Ba$_3$SSe$_2$ [P$\bar{3}$m1], (11$\bar{2}$0) in-plane biaxial strain of -1%; HSE; volume 34.7 Å³ per atom
Hf$_5$Ga$_2$C$_3$ [R$\bar{3}$m]; MACE-MPA-0 (machine-learned potential); compression modulus 142 GPa
phenanthrene (C$_{14}$H$_{10}$); r2SCAN+D3(BJ) (remark: without LO-TO splitting); highest Γ-point phonon frequency 3213 cm-1 [measured: highest zone-centre phonon = 3088 cm⁻¹ (295 K, Raman scattering)]
ScCd2TaO6 [P4/mmm]; GGA-PBEsol; electronic DOS in a window of about ±0.2 eV centered on the Fermi energy 0.166 states/eV per atom
YAuPd$_4$ [F$\bar{4}$3m]; GGA-PBEsol; density ρ 11.64 g/cm3; average nearest-neighbour interatomic distance 2.763 angstrom; unit cell dimension a 7.405 angstrom; avg. NN distance at the Y site (16 neighbors) 3.105 angstrom
Ca$_2$ScTaO$_6$ [Fm$\bar{3}$m]; DD-RSH-CAM; computed minimum direct band gap 5.889 eV
Ca$_5$N$_2$SeS [Cm]; SevenNet-0+D3(BJ) (machine-learned potential) (remark: without LO-TO splitting); highest Γ-point phonon frequency 408 cm-1
In$_3$Ga$_4$N$_4$As$_3$ [R3m]; SevenNet-l3i5 (machine-learned potential); E$_{form}$ 0.00 eV per atom